Computed values

At the TM level, AlW₆Nb [P4/mmm] (+2.4% biaxial strain in the (001) plane, other dimensions held) shows a density of states within about 0.2 eV of the Fermi level of 0.781 states/eV per atom.
According to r2SCANh, Gd₃SbO₇ [Cmcm] has a calculated band gap of 4.0 eV.
According to PET-OMat-S (machine-learned potential), Al₅CoRu₅Mo [I4̄m2] has a lowest optical phonon at the zone centre (negative if imaginary) of 120.7 cm⁻¹.
At the DFT-HSE06 level, Cu₄FeS₅ [I4̄] (remark: doubtful: it includes the strain energy of another functional's geometry) shows an energy of formation of -0.3 eV per atom.
At the PET-OMAD-S (machine-learned potential) level, W₃Ta₂Ge [Cmmm] shows an energy of formation of 0.1 eV per atom.
At the DFT-PBEsol level, cerium fluorosulfide (CeSF) [P6₃/mmc] shows a volume of 18 Å³ per atom. In the lab, CeSF (P4/nmm) shows a volume of 18.45 Å³/atom (diffraction).
According to rev-vdW-DF2, P₈O₉ [R3̄m] has a density of states within about 0.4 eV of the Fermi level of 0.203 states/eV per atom.
According to DFT-HSE06, CoNa₂F₆ [Fm3̄m] has a calculated band gap of 2.1 eV.
At the SOGGA level, NiPdYBaO₅ [P4mm] (at 2.5 GPa) shows a volume of 12 Å³ per atom.
According to MACE-MPA-0 (machine-learned potential), Ru₈Pt [I4/mmm] has an elastic constant C44 of 251.1 GPa, a Poisson's ratio (Hill average) of 0.235, a longitudinal speed of sound in a polycrystal of 6.671 km/s, a transverse speed of sound in a polycrystal of 3.924 km/s and an elastic Debye temperature of 535.0 K.
At the r2SCAN+rVV10 level, PtSn₂VS₈ [P3̄m1] (on the lattice of VSn2PtSe8) shows a mean distance to the nearest neighbour of 2.524 Å and a mean distance from the S site to its 3 nearest neighbours of 2.524 Å.
At the DFT (LDA) level, In₃AgFe₂ [P4/mmm] shows a calculated band gap of 0.0 eV.